Benchmark for ThCoGa4 (Cmcm)

Band gap. Calculations give 0.00 eV with r2SCAN meta-GGA, 0.00 eV with r2SCAN+SOC, 0.00 eV with WC, 0.00 eV with DFT (PBEsol), 0.00 eV with AM05 and 0.00 eV with r2SCAN+rVV10. Measurements give 0 eV (metallic, no gap).

Debye temperature. Calculations give 322 K with r2SCAN meta-GGA. In the lab it is 288 K (single crystal, calorimetric, specific heat).